DFT results

- LuHfN2 in R-3m, (10-14) slab: PBEsol WF 2.03 eV
- Cd2Zn3Se3S2 in P21: the study of doping limits (r²SCAN, against HSE06's band edges) p-type doping limit relative to the valence band maximum -0.35 eV, n-type Fermi-level limit below E_C -0.39 eV, higher of the two doping limits, each measured into the gap from its band edge -0.35 eV
- Sr3Ga3Ge2TaO14 in P321, interstitial hydrogen atom (H_i): the study of a defect (r²SCAN, against HSE06's band edges) E_form (mid-gap Fermi level, growth conditions favoring the defect) 0.43 eV
- CeHf7O16 in P-1: r²SCAN volume per atom 11.9 Å³/atom
- CaEu2As4 in Fdd2: r²SCAN+rVV10 crystal density 6.06 g/cm³, E_hull (compound itself excluded from the hull) 13 meV atom⁻¹, cohesive energy per atom 3.95 eV per atom, electronic density of states at the Fermi level N(E_F) 0.41 per eV per atom
- CaNi3B2 in P6/mmm: PBEsol net magnetic moment μ 0.00 μ_B/atom
- cubic double perovskite strontium aluminum tantalate: HSE06 calculated band gap 5.23 eV
- CaPbMgWO6 in Pc: r²SCAN+U, scaled to measurement r2SCAN+U-derived photon energy of Mn(II) emission 1.64 eV
- CrMoO4 in P21/c: r²SCAN+U net magnetic moment μ 0.67 μ_B/atom
- Ga3AlO6 in Cm: HSE06 calculated band gap 4.61 eV [measured: Al0.5Ga1.5O3 (alloy, monoclinic beta, C2/m): band gap 5.15 eV (film, XPS energy loss onset)]
- Sc2BrF5 in P4/mmm: r²SCAN E_ST(h⁺) 1.20 eV, energy of the self-trapped hole level above the valence band maximum 2.79 eV, hole polaron hopping barrier 0.20 eV
- BeAl2SiC3 in R3m: r²SCAN heat of formation -0.15 eV per atom